Relaxed structures from a DFT study of interstitial B in Y2O3 (Ia-3)

They can include metastable forms and reference structures, such as a clean host or a free molecule. Learned potentials proposed many of the starting structures, and made any amorphous part.

A periodic cell (BO48Y32, charge -3), relaxed in r2SCAN with forces of up to 0.37 eV/Å left:
81
Lattice="0 0 -10.6087 0 10.6087 0 10.6087 0 0" pbc="T T T"
Y 0.009 0.014 -10.586
Y 7.941 2.304 -10.555
Y 2.636 3.027 -10.586
Y 10.592 5.359 -10.56
Y 7.952 7.638 -10.607
O 3.838 1.393 -9.604
O 1.482 6.731 -9.608
O 9.128 9.223 -9.571
O 6.784 3.943 -9.532
O 4.304 9.076 -9.302
O 9.565 1.516 -9.188
O 1.022 3.842 -9.233
O 6.368 6.777 -9.234
O 1.417 9.522 -9.153
O 6.668 1.024 -9.134
O 3.95 4.274 -9.133
O 9.223 6.381 -9.071
Y 5.319 2.647 -8.308
Y 0.03 7.96 -8.278
Y 2.344 5.378 -8.008
Y 3.067 10.575 -8.006
Y 8.295 10.595 -7.969
Y 7.659 5.278 -7.92
Y 5.331 7.944 -7.63
Y 0.065 2.634 -7.542
O 1.429 0.973 -7.066
O 4.401 1.38 -6.762
O 3.977 6.352 -6.818
O 6.706 9.515 -6.82
O 6.384 3.784 -6.67
O 9.276 4.248 -6.72
O 1.084 6.803 -6.681
O 9.551 9.091 -6.723
O 1.671 4.018 -6.532
O 9.035 1.341 -6.411
O 6.825 6.657 -6.374
O 3.843 9.189 -6.37
Y 0.049 0.038 -5.392
Y 2.742 2.36 -5.417
Y 8.017 2.965 -5.253
Y 5.34 5.3 -5.304
Y 2.653 7.597 -5.311
Y 8.016 8.246 -5.314
Y 5.34 10.57 -5.3
Y 0.167 4.982 -5.14
O 6.84 1.354 -4.253
O 3.93 3.939 -4.301
O 9.171 6.615 -4.276
O 1.506 9.215 -4.304
B 0.937 1.964 -4.195
O 4.275 6.779 -3.934
O 6.374 9.069 -3.94
O 4.046 0.988 -3.823
O 9.39 3.857 -3.752
O 6.67 4.279 -3.798
O 1.424 6.327 -3.802
O 9.187 9.417 -3.826
O 10.583 1.108 -3.498
Y 5.317 2.626 -3.019
Y 0.022 7.951 -3.037
Y 2.196 0.182 -2.782
Y 7.719 0.005 -2.673
Y 2.988 5.197 -2.692
Y 8.268 5.364 -2.646
Y 5.268 7.984 -2.334
Y 10.543 2.761 -2.114
O 3.894 9.607 -1.552
O 6.644 6.394 -1.485
O 6.349 1.509 -1.384
O 4.278 3.791 -1.378
O 1.388 4.392 -1.36
O 9.549 6.846 -1.366
O 1.005 9.15 -1.408
O 9.127 1.009 -1.29
O 3.798 6.672 -1.063
O 6.798 9.244 -1.064
O 1.464 1.431 -0.955
O 9.033 4.019 -0.927
Y 5.289 0.018 -0.076
Y 2.629 8.334 -0.09
Y 5.305 5.314 -0.018

A periodic cell (BO48Y32, charge -2, atomic moments summing to 0.6 μB), relaxed in r2SCAN with forces of up to 0.28 eV/Å left:
81
Lattice="0 0 -10.6087 0 10.6087 0 10.6087 0 0" pbc="T T T"
Y 0.002 0.007 -10.589
Y 7.936 2.297 -10.568
Y 2.645 3.025 -10.594
Y 10.599 5.36 -10.566
Y 7.949 7.632 -10.606
O 3.839 1.389 -9.605
O 1.491 6.717 -9.581
O 9.12 9.225 -9.563
O 6.785 3.94 -9.542
O 4.296 9.082 -9.292
O 9.559 1.506 -9.198
O 1.026 3.84 -9.234
O 6.361 6.782 -9.237
O 6.676 1.025 -9.132
O 3.939 4.269 -9.123
O 9.225 6.377 -9.081
O 1.405 9.527 -9.137
Y 5.326 2.649 -8.318
Y 0.019 7.957 -8.283
Y 2.331 5.351 -7.986
Y 3.055 10.586 -8.006
Y 8.299 10.6 -7.96
Y 7.646 5.286 -7.935
Y 0.046 2.637 -7.591
Y 5.325 7.946 -7.63
O 1.438 1.019 -7.031
O 4.395 1.4 -6.762
O 3.961 6.352 -6.813
O 6.701 9.53 -6.813
O 6.38 3.792 -6.677
O 9.267 4.249 -6.743
O 1.062 6.789 -6.665
O 9.549 9.087 -6.719
O 1.603 3.979 -6.479
O 9.095 1.351 -6.387
O 6.822 6.664 -6.376
O 3.834 9.2 -6.37
Y 2.781 2.384 -5.453
Y 0.052 10.588 -5.393
Y 8.003 2.973 -5.27
Y 5.342 5.306 -5.306
Y 2.665 7.601 -5.309
Y 7.997 8.259 -5.314
Y 5.333 10.576 -5.304
Y 0.113 5.118 -5.188
O 6.837 1.355 -4.255
O 3.93 3.946 -4.303
O 9.161 6.628 -4.278
O 1.517 9.225 -4.287
B 0.981 1.907 -4.134
O 4.272 6.784 -3.935
O 6.365 9.078 -3.938
O 4.005 1.017 -3.839
O 9.451 3.845 -3.811
O 6.687 4.269 -3.805
O 1.413 6.349 -3.801
O 9.196 9.437 -3.834
O 0.004 1.112 -3.515
Y 5.319 2.631 -3.017
Y 0.015 7.957 -3.02
Y 2.253 0.11 -2.723
Y 2.979 5.208 -2.694
Y 7.693 10.604 -2.667
Y 8.28 5.342 -2.65
Y 5.279 7.968 -2.329
Y 10.542 2.76 -2.104
O 6.656 6.378 -1.491
O 3.9 9.6 -1.546
O 6.344 1.498 -1.388
O 4.272 3.796 -1.384
O 1.388 4.378 -1.371
O 9.551 6.843 -1.369
O 1.028 9.145 -1.4
O 9.133 1.008 -1.317
O 3.801 6.673 -1.064
O 6.798 9.235 -1.062
O 1.465 1.421 -0.972
O 9.04 4.014 -0.944
Y 5.3 0.01 -0.059
Y 2.64 8.317 -0.06
Y 5.302 5.315 -0.015

A periodic cell (BO48Y32, charge -2, atomic moments summing to 0.6 μB), relaxed in r2SCAN with forces of up to 0.23 eV/Å left:
81
Lattice="0 0 -10.6087 0 10.6087 0 10.6087 0 0" pbc="T T T"
Y 5.253 0.025 -10.577
Y 7.953 2.342 -10.567
Y 2.677 8.295 -10.594
O 6.784 3.966 -9.558
O 1.509 6.656 -9.59
O 9.094 9.201 -9.571
O 3.762 1.391 -9.549
O 9.574 1.442 -9.266
O 1.07 3.773 -9.258
O 6.382 6.825 -9.291
O 3.927 4.261 -9.169
O 9.242 6.348 -9.167
O 4.262 9.125 -9.219
O 1.349 9.551 -9.163
O 6.667 1.061 -9.082
Y 5.292 2.668 -8.308
Y 0.003 7.954 -8.336
Y 2.322 5.288 -7.998
Y 7.635 5.34 -7.991
Y 2.962 10.59 -7.972
Y 8.328 10.598 -7.972
Y 0.015 2.599 -7.658
Y 5.364 7.968 -7.645
O 9.241 4.241 -6.861
O 3.983 6.321 -6.864
O 1.411 1.058 -6.826
O 6.712 9.568 -6.793
O 4.281 1.474 -6.71
O 6.361 3.814 -6.706
O 1.06 6.784 -6.738
O 9.58 9.103 -6.704
O 9.137 1.381 -6.415
O 1.512 3.919 -6.401
O 6.845 6.702 -6.362
O 3.851 9.206 -6.402
Y 0.003 5.284 -5.365
Y 2.7 7.569 -5.359
Y 2.675 2.316 -5.344
Y 7.974 2.943 -5.327
Y 5.358 5.316 -5.326
Y 8.027 8.336 -5.263
Y 0.024 10.579 -5.261
Y 5.309 10.599 -5.321
O 6.707 1.43 -4.294
O 3.844 3.936 -4.305
O 9.149 6.645 -4.291
O 1.711 9.187 -4.304
O 1.139 1.558 -3.975
O 9.569 3.797 -3.976
O 4.295 6.782 -3.95
O 1.457 6.227 -3.933
O 6.338 9.126 -3.906
O 3.942 1.047 -3.825
O 6.698 4.262 -3.841
B 9.444 9.733 -3.426
Y 5.29 2.677 -3.03
Y 0.162 7.841 -2.955
Y 3.011 5.279 -2.681
Y 8.333 5.285 -2.686
Y 2.309 10.592 -2.693
Y 7.446 0.073 -2.554
Y 10.554 2.581 -2.366
Y 5.282 7.975 -2.306
O 9.11 9.232 -2.124
O 6.696 6.352 -1.556
O 1.375 4.219 -1.542
O 3.926 9.601 -1.494
O 9.109 1.204 -1.423
O 4.246 3.822 -1.399
O 9.636 6.631 -1.402
O 1.195 9.037 -1.386
O 6.26 1.585 -1.317
O 1.423 1.334 -1.079
O 3.815 6.678 -1.065
O 9.099 3.925 -1.049
O 6.619 9.22 -0.932
Y 8.032 7.671 -0.178
Y 10.455 10.47 -0.236
Y 2.621 2.958 -0.05
Y 0.005 5.252 -0.022
Y 5.325 5.322 -0.026

A periodic cell (BO48Y32, charge -3), relaxed in r2SCAN with forces of up to 0.40 eV/Å left:
81
Lattice="0 0 -10.6087 0 10.6087 0 10.6087 0 0" pbc="T T T"
Y 5.327 0.069 -10.606
Y 8.012 2.368 -10.598
Y 10.588 10.499 -10.596
Y 2.707 8.301 -10.478
O 3.833 1.458 -9.556
O 6.834 3.976 -9.551
O 1.661 6.685 -9.375
O 8.941 9.339 -9.4
O 9.529 1.557 -9.188
O 1.088 3.868 -9.248
O 9.285 6.401 -9.197
O 6.396 6.874 -9.246
O 4.364 9.257 -9.161
O 6.669 1.123 -9.094
O 3.966 4.308 -9.106
O 1.426 9.687 -8.891
Y 0.027 8.038 -8.376
Y 5.318 2.727 -8.294
Y 7.656 5.394 -8.019
Y 3.045 0.087 -7.917
Y 8.267 0.086 -7.907
Y 2.335 5.292 -7.916
Y 0.025 2.688 -7.66
Y 5.336 8.007 -7.622
O 9.215 4.265 -6.864
O 3.941 6.398 -6.79
O 6.653 9.634 -6.756
O 1.411 1.124 -6.749
O 6.348 3.896 -6.695
O 1.006 6.831 -6.697
O 9.568 9.157 -6.672
O 4.289 1.591 -6.617
O 6.786 6.727 -6.374
O 9.151 1.435 -6.307
O 1.476 3.93 -6.332
O 3.82 9.278 -6.319
Y 10.576 5.31 -5.374
Y 0.016 0.029 -5.311
Y 7.94 3.027 -5.331
Y 5.283 5.355 -5.287
Y 2.625 7.633 -5.34
Y 7.942 8.35 -5.333
Y 5.28 0.035 -5.241
Y 2.631 2.362 -5.234
O 9.024 6.643 -4.369
O 6.787 1.418 -4.262
O 3.779 4.01 -4.232
O 1.486 9.229 -4.249
O 9.548 3.787 -3.96
O 1.393 6.256 -4.012
O 1.035 1.497 -3.89
O 6.624 4.254 -3.851
O 4.25 6.886 -3.918
O 6.348 9.16 -3.918
O 9.183 9.616 -3.913
O 3.895 1.076 -3.75
Y 10.542 7.881 -3.151
Y 5.257 2.708 -2.974
Y 8.254 5.238 -2.674
Y 7.668 0.038 -2.641
Y 2.914 5.525 -2.564
Y 2.245 10.583 -2.566
Y 0.002 2.681 -2.264
Y 5.326 8.008 -2.273
O 9.389 6.653 -1.585
O 9.214 1.116 -1.48
O 1.411 4.27 -1.521
O 6.682 6.375 -1.539
O 1.327 7.319 -1.472
O 3.938 9.618 -1.461
O 6.356 1.57 -1.375
O 4.261 3.897 -1.372
O 9.148 3.949 -1.055
O 6.807 9.3 -1.057
O 1.496 1.412 -1.025
O 3.974 6.745 -0.979
B 0.647 8.546 -0.97
Y 0.189 5.655 -0.181
Y 8.157 7.735 -0.12
Y 2.648 3.047 -0.004
Y 5.37 5.375 -0.005

A periodic cell (BO96Y64, charge -3), relaxed in r2SCAN with forces of up to 0.22 eV/Å left:
161
Lattice="-10.6087 -10.6087 0 -10.6087 0 -10.6087 0 -10.6087 -10.6087" pbc="T T T"
O -12.097 -11.981 -20.199
O -14.849 -14.418 -19.837
O -17.259 -16.978 -19.709
Y -13.611 -15.93 -18.577
Y -12.912 -10.599 -18.585
Y -10.601 -7.933 -18.256
Y -15.91 -13.258 -18.212
O -17.289 -14.867 -17.388
O -14.532 -11.635 -17.417
O -9.237 -9.579 -17.43
O -16.965 -19.742 -17.28
O -14.883 -17.421 -17.308
O -11.655 -12.114 -17.342
O -14.454 -14.558 -16.978
O -12.109 -9.222 -16.981
O -19.755 -17.339 -16.905
Y -13.291 -12.923 -15.958
Y -13.277 -18.262 -15.94
Y -15.933 -15.94 -15.925
Y -18.568 -13.608 -15.916
Y -5.34 -10.655 -15.888
Y -15.896 -10.58 -15.895
Y -10.625 -10.63 -15.927
Y -7.989 -8.357 -15.887
Y -10.605 -5.304 -15.908
O -12.193 -14.629 -15.015
O -14.441 -19.875 -14.889
O -17.445 -17.319 -14.878
O -9.141 -12.044 -14.897
O -14.402 -9.211 -14.864
O -9.215 -15.014 -14.656
O -11.669 -17.464 -14.589
O -14.89 -12.106 -14.556
O -14.601 -17.039 -14.472
O -16.958 -14.446 -14.54
O -12.049 -11.664 -14.549
O -9.599 -9.169 -14.531
O -11.65 -6.813 -14.534
O -19.835 -14.872 -14.4
O -6.716 -9.611 -14.401
Y -10.684 -13.402 -13.772
Y -15.949 -18.606 -13.617
Y -12.986 -16.011 -13.306
Y -18.217 -15.922 -13.26
Y -13.554 -10.628 -13.262
Y -2.983 -10.607 -13.264
Y -12.888 -5.313 -13.257
Y -8.366 -10.709 -13.19
Y -10.601 -18.544 -12.914
Y -15.909 -13.267 -12.931
Y -5.282 -13.253 -12.888
Y -10.61 -8 -12.903
O -14.602 -14.897 -12.17
O -11.859 -14.596 -12.195
O -11.971 -20.187 -12.107
O -9.199 -16.992 -12.134
O -9.264 -13.955 -12.111
O -17.297 -11.652 -12.109
O -6.655 -11.652 -12.084
O -12.015 -9.523 -12.104
O -9.229 -6.355 -12.113
O -20.171 -12.097 -11.992
O -14.883 -9.115 -11.989
O -4.234 -9.095 -12.001
O -6.342 -6.804 -12.001
O -11.619 -3.81 -11.984
O -12.078 -17.319 -11.698
O -17.422 -14.532 -11.657
O -14.434 -11.984 -11.69
O -9.11 -9.239 -11.666
O -6.608 -14.529 -11.6
B -9.918 -12.691 -11.621
O -3.782 -11.974 -11.643
O -12.096 -6.68 -11.642
Y -10.428 -15.598 -10.8
Y -13.09 -13.529 -10.72
Y -7.964 -18.202 -10.61
Y -15.881 -15.88 -10.628
Y -18.56 -12.912 -10.625
Y -10.623 -10.76 -10.595
Y -15.899 -10.617 -10.627
Y -5.294 -10.586 -10.607
Y -13.242 -8.325 -10.598
Y -2.613 -8.266 -10.628
Y -7.952 -7.631 -10.628
Y -15.877 -5.328 -10.612
Y -10.601 -5.322 -10.618
Y -13.25 -3.003 -10.612
Y -7.888 -12.99 -10.469
O -17.414 -9.242 -9.576
O -6.765 -9.192 -9.564
O -14.395 -6.705 -9.551
O -3.793 -6.661 -9.58
O -9.11 -3.931 -9.604
O -8.96 -14.582 -9.361
O -12.261 -11.944 -9.397
O -14.831 -14.396 -9.267
O -9.55 -6.807 -9.253
O -9.537 -17.397 -9.243
O -11.932 -14.865 -9.203
O -16.956 -12.11 -9.246
O -6.235 -12.01 -9.163
O -11.703 -9.091 -9.189
O -1.03 -9.121 -9.245
O -14.564 -9.578 -9.113
O -3.904 -9.529 -9.116
O -6.667 -6.332 -9.139
O -11.982 -4.271 -9.124
O -9.224 -1.047 -9.13
O -9.187 -11.582 -8.893
Y -10.574 -13.233 -8.354
Y -15.918 -7.979 -8.306
Y -5.281 -7.918 -8.307
Y -10.607 -2.655 -8.338
Y -18.218 -10.615 -7.97
Y -8.289 -5.312 -7.993
Y -2.941 -5.255 -8.019
Y -8.281 -15.972 -7.902
Y -12.946 -10.586 -7.906
Y -7.562 -10.572 -7.923
Y -10.587 -8.001 -7.639
Y -5.27 -2.657 -7.644
O -12.008 -6.415 -6.87
O -14.559 -11.654 -6.763
O -1.367 -6.331 -6.809
O -6.663 -4.269 -6.828
O -9.576 -3.825 -6.766
O -9.186 -9.527 -6.744
O -4.242 -6.757 -6.695
O -9.576 -14.433 -6.63
O -11.639 -12.104 -6.638
O -6.304 -9.053 -6.649
O -9.097 -6.686 -6.404
O -3.784 -3.912 -6.367
O -6.806 -1.393 -6.38
O -6.774 -11.979 -6.306
O -12.056 -9.238 -6.298
Y -10.639 -5.356 -5.396
Y -7.973 -3.029 -5.353
Y -13.238 -12.912 -5.305
Y -10.57 -10.615 -5.311
Y -7.94 -8.247 -5.279
Y -2.649 -7.597 -5.319
Y -5.302 -5.282 -5.294
O -9.093 -11.99 -4.243
O -6.79 -6.624 -4.239
O -1.487 -3.926 -4.248
O -9.537 -9.111 -3.915
O -6.352 -3.747 -3.931
O -4.233 -1.498 -3.915
O -11.965 -11.648 -3.793
O -6.67 -9.537 -3.793
O -3.911 -6.325 -3.816
Y -10.596 -13.258 -2.996
Y -5.311 -7.913 -2.982
Y -8.292 -10.593 -2.652
Y -7.699 -5.124 -2.58
O -3.86 -4.264 -1.492
O -6.349 -6.765 -1.374
O -9.107 -9.235 -1.037
Y -10.6 -10.601 -0.013

A periodic cell (BO96Y64, charge -2, atomic moments summing to 0.6 μB), relaxed in r2SCAN with forces of up to 0.11 eV/Å left:
161
Lattice="-10.6087 -10.6087 0 -10.6087 0 -10.6087 0 -10.6087 -10.6087" pbc="T T T"
O -12.134 -12.016 -20.167
O -14.849 -14.421 -19.901
O -17.304 -16.973 -19.765
Y -13.595 -15.907 -18.61
Y -12.921 -10.62 -18.594
Y -15.893 -13.274 -18.276
Y -10.623 -7.994 -18.266
O -17.265 -14.902 -17.465
O -14.531 -11.67 -17.42
O -9.247 -9.581 -17.414
O -16.983 -19.723 -17.311
O -14.863 -17.424 -17.315
O -11.652 -12.111 -17.301
O -19.728 -17.317 -17.004
O -14.408 -14.544 -16.991
O -12.112 -9.246 -16.97
Y -13.263 -18.265 -15.904
Y -15.897 -15.928 -15.948
Y -10.63 -15.916 -15.922
Y -18.532 -13.646 -15.949
Y -13.265 -12.922 -15.937
Y -15.918 -10.636 -15.919
Y -10.625 -10.616 -15.93
Y -5.319 -10.599 -15.905
Y -7.976 -8.308 -15.932
O -14.542 -19.777 -14.871
O -17.415 -17.296 -14.897
O -12.115 -14.527 -14.877
O -9.134 -11.993 -14.877
O -14.408 -9.249 -14.882
O -16.918 -14.442 -14.551
O -9.589 -9.123 -14.55
O -11.648 -6.835 -14.557
O -11.678 -17.389 -14.546
O -19.77 -14.99 -14.52
O -14.861 -12.119 -14.542
O -14.55 -16.936 -14.428
O -9.249 -14.872 -14.421
O -11.996 -11.653 -14.436
O -6.727 -9.562 -14.418
Y -15.957 -18.533 -13.614
Y -10.626 -13.262 -13.616
Y -21.061 -13.385 -13.528
Y -18.209 -15.923 -13.27
Y -12.934 -15.908 -13.266
Y -13.607 -10.619 -13.271
Y -8.335 -10.611 -13.268
Y -12.895 -5.336 -13.275
Y -3.182 -10.529 -13.133
Y -10.676 -18.625 -12.959
Y -15.915 -13.263 -12.924
Y -5.352 -13.244 -12.893
Y -10.614 -7.971 -12.919
O -9.26 -16.981 -12.127
O -14.543 -14.869 -12.088
O -17.242 -11.642 -12.096
O -6.757 -11.637 -12.093
O -11.988 -9.598 -12.108
O -9.229 -6.367 -12.109
O -12.127 -19.99 -12.016
O -11.662 -14.403 -11.995
O -20.014 -12.177 -11.977
O -9.603 -12.107 -11.989
O -14.865 -9.124 -11.992
O -6.368 -6.769 -11.976
O -11.602 -4 -11.989
O -4.382 -9.021 -11.905
O -17.4 -14.531 -11.664
O -14.404 -11.992 -11.658
O -9.124 -9.236 -11.65
O -12.102 -6.749 -11.655
O -12.145 -17.231 -11.64
O -6.827 -14.549 -11.648
O -4.027 -11.996 -11.525
Y -13.205 -2.935 -10.777
Y -8.001 -18.263 -10.649
Y -10.624 -15.921 -10.635
Y -13.264 -13.606 -10.605
Y -18.535 -12.925 -10.579
Y -7.991 -12.922 -10.609
Y -15.903 -10.618 -10.608
Y -10.62 -10.615 -10.599
Y -5.39 -10.582 -10.562
Y -13.261 -8.328 -10.608
Y -2.681 -8.245 -10.555
Y -7.967 -7.609 -10.602
Y -10.616 -5.35 -10.588
Y -5.317 -5.288 -10.594
O -9.137 -14.543 -9.58
O -12.116 -11.988 -9.56
O -17.417 -9.243 -9.591
O -14.427 -6.696 -9.592
O -9.106 -3.948 -9.557
O -6.86 -9.21 -9.508
O -3.844 -6.634 -9.516
O -9.581 -17.42 -9.262
O -14.88 -14.391 -9.214
O -16.933 -12.087 -9.204
O -6.4 -12.112 -9.23
O -1.064 -9.159 -9.244
O -11.648 -9.12 -9.236
O -9.549 -6.824 -9.211
O -9.262 -1.051 -9.151
O -11.998 -14.873 -9.116
O -9.253 -11.662 -9.108
O -14.538 -9.571 -9.105
O -3.964 -9.545 -9.078
O -6.694 -6.334 -9.11
O -11.987 -4.259 -9.148
Y -10.626 -13.266 -8.29
Y -15.928 -7.96 -8.318
Y -5.328 -7.941 -8.273
Y -10.617 -2.652 -8.327
Y -8.307 -15.933 -7.993
Y -18.256 -10.616 -7.986
Y -12.914 -10.611 -7.926
Y -7.637 -10.623 -7.925
Y -8.306 -5.303 -7.944
Y -3.008 -5.277 -7.931
Y -10.604 -7.973 -7.596
Y -5.292 -2.631 -7.575
O -14.538 -11.634 -6.763
O -9.204 -9.534 -6.807
O -1.39 -6.378 -6.832
O -11.991 -6.34 -6.809
O -6.68 -4.257 -6.787
O -9.564 -14.443 -6.718
O -11.665 -12.108 -6.676
O -6.324 -9.138 -6.672
O -4.277 -6.78 -6.665
O -9.576 -3.804 -6.685
O -6.758 -12.019 -6.384
O -12.099 -9.213 -6.389
O -9.118 -6.666 -6.333
O -3.804 -3.904 -6.315
O -6.825 -1.374 -6.35
Y -10.611 -15.933 -5.337
Y -7.938 -8.289 -5.308
Y -2.656 -7.627 -5.318
Y -5.293 -5.282 -5.276
Y -7.971 -2.999 -5.306
Y -13.214 -12.884 -5.229
Y -10.592 -10.63 -5.236
O -8.917 -12.025 -4.287
O -6.783 -6.671 -4.262
O -1.476 -3.976 -4.266
O -9.471 -9.053 -3.943
O -6.379 -3.809 -3.919
O -4.302 -1.472 -3.882
O -6.647 -9.57 -3.812
O -3.922 -6.374 -3.818
B -11.794 -11.495 -3.396
Y -5.3 -7.969 -3.005
Y -8.291 -10.633 -2.672
Y -7.636 -5.322 -2.656
O -1.514 -1.381 -2.085
O -3.931 -4.258 -1.558
O -6.367 -6.817 -1.396
O -9.195 -9.272 -1.065
Y -0.159 -0.132 -0.226
Y -5.296 -5.305 -0.026

A periodic cell (BO48Y32, charge -1), relaxed in r2SCAN with forces of up to 0.20 eV/Å left:
81
Lattice="0 0 -10.6087 0 10.6087 0 10.6087 0 0" pbc="T T T"
Y 0.035 0.071 -10.564
Y 7.98 2.366 -10.599
Y 2.656 3.052 -10.604
Y 5.343 5.33 -10.604
Y 2.798 8.274 -10.435
O 3.814 1.442 -9.553
O 9.143 9.279 -9.558
O 6.82 3.962 -9.537
O 1.529 6.706 -9.461
O 1.034 3.863 -9.253
O 9.555 1.538 -9.206
O 9.245 6.393 -9.154
O 6.362 6.851 -9.228
O 4.379 9.245 -9.153
O 6.694 1.098 -9.102
O 3.937 4.296 -9.101
O 1.416 9.588 -8.94
Y 5.311 2.698 -8.286
Y 0.012 7.995 -8.278
Y 8.302 0.032 -7.956
Y 7.624 5.36 -7.969
Y 3.025 0.062 -7.914
Y 2.305 5.315 -7.939
Y 0.005 2.683 -7.628
Y 5.318 7.997 -7.589
O 1.388 1.103 -6.771
O 9.208 4.259 -6.837
O 3.916 6.386 -6.794
O 6.675 9.623 -6.78
O 6.334 3.87 -6.675
O 1.012 6.811 -6.678
O 9.552 9.147 -6.681
O 4.274 1.561 -6.637
O 1.479 3.937 -6.356
O 6.771 6.717 -6.356
O 9.112 1.407 -6.346
O 3.818 9.27 -6.314
Y 10.58 5.287 -5.351
Y 5.296 0.038 -5.266
Y 10.607 0.036 -5.3
Y 2.64 2.365 -5.271
Y 7.933 3.018 -5.313
Y 5.279 5.343 -5.285
Y 2.633 7.628 -5.313
Y 7.916 8.348 -5.326
O 9.015 6.641 -4.345
O 1.478 9.239 -4.253
O 6.786 1.416 -4.248
O 3.78 3.994 -4.225
O 1.375 6.265 -3.967
O 1.043 1.519 -3.911
O 9.541 3.802 -3.938
O 4.249 6.865 -3.913
O 6.339 9.164 -3.915
O 9.168 9.612 -3.908
O 3.899 1.079 -3.771
O 6.648 4.278 -3.817
Y 10.509 7.872 -3.184
Y 5.279 2.704 -2.978
Y 8.269 5.299 -2.653
Y 2.31 0.023 -2.622
Y 7.657 0.04 -2.637
Y 2.952 5.46 -2.594
Y 0.002 2.696 -2.299
Y 5.317 8 -2.285
O 9.229 1.137 -1.467
O 1.388 4.299 -1.503
O 6.69 6.371 -1.499
O 9.447 6.793 -1.459
O 1.417 7.611 -1.544
O 3.955 9.605 -1.466
O 6.359 1.566 -1.371
O 4.252 3.864 -1.371
B 0.971 8.849 -1.26
O 1.504 1.424 -1.044
O 9.144 3.982 -1.028
O 3.962 6.708 -0.984
O 6.81 9.29 -1.039
Y 0.062 5.453 -0.08
Y 5.32 0.072 0
Y 7.979 7.666 -0.03

A periodic cell (BO48Y32, charge -2, net moment 1 μB), relaxed in HSE06 with forces of up to 0.14 eV/Å left:
81
Lattice="0 0 -10.6087 0 10.6087 0 10.6087 0 0" pbc="T T T"
Y 5.254 0.019 -10.583
Y 7.954 2.338 -10.573
Y 2.673 8.296 -10.596
O 3.768 1.391 -9.55
O 6.78 3.962 -9.557
O 1.505 6.656 -9.587
O 9.101 9.201 -9.575
O 9.571 1.445 -9.263
O 1.071 3.778 -9.257
O 6.378 6.818 -9.283
O 3.927 4.258 -9.166
O 9.241 6.35 -9.165
O 4.258 9.127 -9.22
O 1.357 9.544 -9.158
O 6.669 1.063 -9.092
Y 5.295 2.665 -8.31
Y 0.004 7.954 -8.336
Y 2.318 5.289 -7.996
Y 7.632 5.337 -7.993
Y 2.97 10.592 -7.971
Y 8.331 10.601 -7.974
Y 0.014 2.603 -7.654
Y 5.357 7.967 -7.64
O 9.24 4.245 -6.853
O 3.976 6.323 -6.855
O 1.416 1.064 -6.831
O 6.71 9.566 -6.795
O 4.281 1.474 -6.71
O 6.362 3.816 -6.706
O 1.061 6.78 -6.736
O 9.574 9.108 -6.709
O 9.136 1.39 -6.423
O 1.509 3.919 -6.4
O 6.837 6.699 -6.369
O 3.854 9.205 -6.402
Y 0.006 5.286 -5.357
Y 2.696 7.569 -5.353
Y 2.673 2.311 -5.344
Y 7.975 2.946 -5.326
Y 5.356 5.313 -5.326
Y 8.023 8.334 -5.274
Y 0.024 10.587 -5.269
Y 5.313 10.6 -5.321
O 6.706 1.433 -4.29
O 3.845 3.933 -4.302
O 9.148 6.648 -4.287
O 1.702 9.184 -4.309
O 1.143 1.556 -3.976
O 9.566 3.799 -3.972
O 1.456 6.234 -3.922
O 4.294 6.777 -3.948
O 6.343 9.129 -3.905
O 3.94 1.046 -3.832
O 6.698 4.261 -3.843
B 9.443 9.736 -3.431
Y 5.288 2.673 -3.035
Y 0.157 7.845 -2.95
Y 3.015 5.276 -2.681
Y 8.335 5.284 -2.685
Y 2.304 10.585 -2.699
Y 7.451 0.073 -2.553
Y 10.56 2.579 -2.365
Y 5.283 7.976 -2.304
O 9.108 9.233 -2.133
O 6.699 6.356 -1.55
O 1.378 4.22 -1.534
O 3.923 9.595 -1.492
O 9.114 1.203 -1.42
O 4.246 3.825 -1.402
O 9.632 6.63 -1.401
O 1.193 9.037 -1.384
O 6.261 1.576 -1.323
O 1.428 1.336 -1.084
O 9.104 3.922 -1.053
O 3.819 6.679 -1.069
O 6.619 9.217 -0.938
Y 8.028 7.668 -0.173
Y 10.465 10.477 -0.232
Y 2.623 2.964 -0.048
Y -0.001 5.254 -0.022
Y 5.323 5.321 -0.023
